| compound | symmetry | case | method | remark | result | experiment |
|---|---|---|---|---|---|---|
| TiTaMnNi | F-43m, no. 216 | -1% isotropic strain within the (001) plane | HSE06 | - | density of electronic states g(E) within roughly 0.2 eV on either side of the Fermi level 0.832 states/eV per atom; average band velocity magnitude at EF 3.373 10⁵ m/s; E(ε) − E(0) 1.115 meV/atom; ⟨σ∥⟩ (tension positive) -1.643 GPa | - |
| CrNi4 | I4/m, no. 87 | - | HSE06 | - | density of electronic states g(E) within roughly 0.4 eV on either side of the Fermi level 0.650 states/eV per atom; maximum zone-centre vibrational frequency of the computational cell 292.7 cm^-1 | - |
| MgPb4Se4S | Immm | - | PBEsol | - | bulk modulus 56 GPa | - |
| K3SH | Pm-3m, no. 221 | - | PET-OMat-S (machine-learned potential) | - | E_f -0.64 eV per atom | - |
| AlTe | I4/mcm | - | MS0 | - | E_f -0.15 eV per atom | - |
| Ti4V2CN5 | P3m1, no. 156 | - | PET-OMAD-S (machine-learned potential) | - | E_f -1.48 eV per atom | - |
| ordered AlAs0.8Sb0.2 | Imm2, no. 44 | - | r2SCAN | - | calculated band gap 1.24 eV | - |
| Cs2HgIBr3 | Immm | - | LDA | - | E_f -1.50 eV per atom | - |
| Ru2GeGa | P4/mmm, no. 123 | - | r2SCAN+rVV10 | - | E_f -0.33 eV per atom | - |
| cubic KTaO3 | - | +2% axial strain along [111] at fixed cross-section | r2SCAN | without LO-TO splitting | ω_max(Γ) 519 cm^-1 | unstrained KTaO3 (Pm-3m): highest zone-centre phonon = 546 cm⁻¹ (single crystal, 300 K, hyper-Raman scattering) |
| Rb2LiBi | Cmcm, no. 63 | -2% isotropic strain within the (001) plane | HSE06 | without LO-TO splitting | ω_max(Γ) 419 cm^-1 | - |
| HgBe3S2Se2 | Pmm2, no. 25 | -1.6% isotropic strain within the (001) plane | MACE-MPA-0 (machine-learned potential) | - | cell volume per atom 18.3 Å3/atom | - |
| NaLiCuPS4 | I-4, no. 82 | +1.6% isotropic strain within the (001) plane | HSE06 | - | calculated direct band gap 3.176 eV | - |
| CaAgSCl | R-3m, no. 166 | lattice parameters set to CaAgSeCl values | PET-OMat-S+D3(BJ) (machine-learned potential) | without LO-TO splitting | ω_max(Γ) 279 cm^-1 | - |
| delta-AuSn | P63/mmc, no. 194 | uniaxial strain ∥ [0001]: -0.5% | HSE12 | without LO-TO splitting | ω_max(Γ) 160 cm^-1 | - |
| LaCoBN | P4/nmm | - | HSE06 | - | cell volume per atom 12.6 Å3/atom | - |